Calculated properties

PbCdSeTe (R3m), (11-20) surface, 6.5 Å film | WC (remark: doubtful: it includes the strain energy of another functional's geometry) | E$_{surf}$: 0.29 J/m²
2H-tantalum disulfide | optB88-vdW | mean density of states in a window of roughly ±0.2 eV centred on E$_{F}$: 0.768 states/eV per atom
half-Heusler PtSbSc, neutral vacant Pt site (Va$_\text{Pt}$), supercell of 24 atoms | rev-vdW-DF2 | calculated largest spacing between adjacent energy levels near the Fermi level: 0.242 eV | calculated HOMO-LUMO gap: 0.242 eV
Hf2SSe3 (Pm), sheet, 3 layers | r2SCAN+rVV10 (remark: doubtful) | valence band maximum below the vacuum level: 6.03 eV
HZO (HfZrO$_{4}$) (No. 7), (010) facet, 5.2 Å thick | DFT (PBEsol) | electron affinity χ: 3.39 eV
Ge$_{5}$Si$_{7}$ (No. 8) | rVV10 (remark: doubtful: it includes the strain energy of another functional's geometry) | formation energy from the elements: 0.03 eV per atom
WMoS3Se (Pm), sheet, 2 layers | r2SCAN+rVV10 (remark: doubtful) | valence band maximum below the vacuum level: 5.73 eV
BiSbSe$_{2}$Te, isolated sheet | DFT (PBEsol) | length of lattice vector a: 4.131 Å | average nearest-neighbour interatomic distance: 2.885 Å | out-of-plane distance between the outermost atoms: 7.191 Å | avg. distance from Se to its 3 NNs: 2.825 Å
BaClNaO$_{6}$Sr (No. 216), Ca replacing Na (Ca$_\text{Na}$), 1 out of 4 | DFT (PBEsol) (remark: doubtful) | total spin moment m$_{s}$ of the cell: 0.394 μ_B | maximum local spin moment: 0.029 μ_B
N$_{4}$Nb$_{3}$Ta (No. 187), S replacing N (S$_\text{N}$) (next to 6 Nb), 1 out of 16 | PET-OMat-S (machine-learned potential) | substitutional energy: 2.46 eV
Mg2ZnO3 (P-3m1), under +1.2% of biaxial strain in the (0001) plane ({111} on the underlying cubic axes) | DFT (PBE) | calculated largest spacing between adjacent energy levels near the Fermi level: 2.962 eV | calculated HOMO-LUMO gap: 2.962 eV
wurtzite CdSe (P63mc), (10-10) surface, 7.5 Å film | rSCAN | valence band maximum below the vacuum level: 5.97 eV; vs experiment: CdSe (wurtzite, P63mc): ionisation energy = 6.62 eV (photothreshold)
diamond (carbon), (110) facet, 10.1 Å slab, dangling bonds saturated with H | DFT (PBEsol) | distance between the slab's top and bottom atomic planes, not counting H: 8.755 Å | shortest distance between non-H atoms: 1.519 Å
O$_{12}$Se$_{4}$SnTi (No. 2) | DFT (PBEsol) | V/N: 14.4 Å³ per atom
rutile TiO2 (P42/mnm), (100) surface, 4.6 Å film | WC | valence band maximum below the vacuum level: 7.95 eV; vs experiment: TiO2 (P42/mnm): ionisation energy = 8.2 eV ((110) face)
Cu4ZrPd3 (Im-3m) | PET-OMat-S (machine-learned potential) (remark: doubtful: the cell and its end members may not have kept one structure) | excess enthalpy over a mechanical mixture of Pm$\bar{3}$m CuZr and Pm$\bar{3}$m CuPd: -22.12 meV per atom
Ga$_{2}$SeTe (No. 187), Si replacing Ga (Si$_\text{Ga}$) (next to 1 Ga and 3 Te), 1 out of 16 | PBE+D3(BJ) | length of lattice vector a: 3.937 Å | c: 16.28 Å | average distance from the dopant site to its 4 nearest neighbors: 2.551 Å | volume change per atom: -0.853 %
SrInAl2As (P3m1), P substituting for As, 1 in 6 | MACE-MPA-0 (machine-learned potential) | substitutional energy: 0.00 eV
niobium dioxide (NbO$_{2}$) (No. 194), isolated sheet, 2-layer slab | LDA (VWN) | mean density of states in a window of roughly ±0.2 eV centred on E$_{F}$: 0.736 states/eV per atom
CdZnS2 (R3m), (11-20) surface, 8.0 Å film | PBE+D3(BJ) | valence band maximum below the vacuum level: 6.05 eV
yttrium sesquichloride (Y$_{2}$Cl$_{3}$) (No. 12), (010) facet, 7.7 Å thick | DFT (PBE) | valence band maximum below the vacuum level: 2.95 eV
akimotoite (magnesium metasilicate) (No. 148) | GLLB-SC | calculated smallest direct gap: 10.30 eV; vs experiment: MgSiO3 (enstatite, Pbca): band gap = 8.8 eV (300 K, normal-incidence specular reflectance)
lanthanum aluminate (LaAlO$_{3}$) (No. 140), neutral vacant Al site (Va$_\text{Al}$), supercell of 40 atoms | DFT (PBE) | maximum local spin moment: 0.197 μ_B
palladium (Pd) | DFT (PBEsol) | isotropic shear modulus μ (Hill approximation): 52.09 GPa | Hill Young's modulus E$_{H}$: 144.2 GPa | C$_{11}$: 244.7 GPa | C$_{12}$: 187.5 GPa | C$_{44}$: 77.73 GPa | direction-averaged Drude plasma frequency: 7.426 eV; vs experiment: shear modulus = 43 GPa (polycrystal, coarse-grained, fully dense), Young's modulus = 117 GPa (fcc), C11 = 234.1 GPa (fcc, 0 K), C12 = 176 GPa (cubic, single crystal), C44 = 72 GPa (single crystal), plasma energy = 5.5 eV
NbGe2 (P3212), neutral Nb-on-Ge antisite, 27-atom cell | MS2 | mean density of states in a window of roughly ±0.4 eV centred on E$_{F}$: 0.376 states/eV per atom
delafossite LaCuO2 (R-3m), P substituting for O, 1 in 16 | PBE+U | total spin moment m$_{s}$ of the cell: 1 μ_B | maximum local spin moment: 0.465 μ_B
Cd$_{3}$SeTe$_{2}$ (No. 156), Bi replacing Te (Bi$_\text{Te}$) (site 3 of 4), 1 out of 12 | DFT (PBEsol) (remark: doubtful: the moment doesn't fit the electron count, so bands are partly filled on this k-mesh) | total spin moment m$_{s}$ of the cell: 0.556 μ_B | maximum local spin moment: 0.126 μ_B
scandium oxide (Sc$_{2}$O$_{3}$) (No. 164), (0001) facet, 16.7 Å thick | WC (remark: doubtful: it includes the strain energy of another functional's geometry) | E$_{surf}$: 0.62 J/m²
palladium diselenide (PdSe$_{2}$) (No. 205) | SevenNet-0 (machine-learned potential) | V/N: 20.3 Å³ per atom; vs experiment: PdSe2 (Pbca): volume = 21.20 Å³/atom (diffraction)
delta-hafnium nitride, (001) facet, 20.4 Å thick | DFT (PBEsol) | mean density of states in a window of roughly ±0.2 eV centred on E$_{F}$: 0.299 states/eV per atom
SnGeSeTe (Pm) | rVV10 | K$_{0}$: 26 GPa
CrTaO4 (Cmmm) | vdW-DF-C09 | net spin moment: 0.50 μB/atom